{"formula": "Zr3Ni6Al2", "sg": "P-6m2", "xc": "r2SCAN", "ΔH_f [eV atom⁻¹]": -0.53}
{"formula": "La2Pd2O5", "sg": "P42/m", "case": "N on O's site", "xc": "the study of a defect (r²SCAN, against HSE06's band edges)", "energy of formation of the defect with the Fermi energy at the gap centre, in the growth limit that favours it [eV]": 3.02}
{"formula": "tetragonal ruthenium aluminum germanide (Ru2AlGe2)", "sg": "I4/mmm", "case": "(001) facet", "xc": "r2SCAN", "surface energy σ [J m-2]": 0.96}
{"formula": "cubic CdO2", "sg": "Pa-3", "xc": "HSEsol", "ΔH_f [eV atom⁻¹]": -0.57}
{"formula": "hexagonal intermetallic CoAl3", "sg": "P63/mmc", "case": "(11-20) facet, treated as non-magnetic", "xc": "r2SCAN", "work function [eV]": 4.56}
{"formula": "cubic Ta4C3N", "sg": "Pm-3m", "xc": "PBEsol", "compression modulus [GPa]": 349}
{"formula": "tetragonal copper beryllium oxide (Cu2Be3O5)", "sg": "I-4m2", "xc": "r²SCAN+U", "highest magnetic moment on any atom [μB]": 0.65, "magnetic polarization J [T]": 0.00, "E(lowest non-FM order) − E(FM) [meV per magnetic atom]": -6}
{"formula": "trigonal magnesium bromide (MgBr2)", "sg": "P-31m", "xc": "r2SCAN", "magnetization M [μB per atom]": 0.00}
{"formula": "hexagonal tungsten rhenium carbide (WRe4C3)", "sg": "P-6m2", "xc": "r2SCAN", "ΔH_f [eV atom⁻¹]": -0.09}
{"formula": "rhombohedral NaBiNiWO6", "sg": "R3", "xc": "HSE06", "magnetization M [μB per atom]": 0.00}
{"formula": "orthorhombic barium calcium tin oxide (Ba7Ca8SnO16)", "sg": "Pmn21", "case": "compare: mixture", "xc": "RPBE against the same mixture relaxed again", "RPBE energy relative to the mixture of competing phases [meV/atom]": 63}
{"formula": "tetragonal Hg3Zn3Se4S2", "sg": "I-42d", "xc": "r2SCAN", "compression modulus [GPa]": 60}
{"formula": "orthorhombic LiMgOF", "sg": "Pnma", "xc": "HSE06", "calculated smallest valence-to-conduction band separation at the same k-point [eV]": 5.87}
{"formula": "orthorhombic indium iodide (InI)", "sg": "Cmcm", "case": "point defect H_{i}", "xc": "the study of a defect (r²SCAN, against HSE06's band edges, with one trapped carrier's self-interaction removed)", "energy of formation of the defect with the Fermi energy at the gap centre, in the growth limit that favours it [eV]": 1.65}
{"formula": "Fe4Ni5Al10", "sg": "R-3m", "case": "(11-23) surface", "xc": "r2SCAN", "surface energy σ [J m-2]": 2.05}
{"formula": "orthorhombic MgZnSiO4", "sg": "Pnma", "case": "ion: Mn2+, site: Zn", "xc": "a hybrid's calculation of manganese's light (HSE06 ΔSCF on r²SCAN+U's structure, scaled to measurement)", "Mn²⁺ photoluminescence (PL) energy [eV]": 1.69}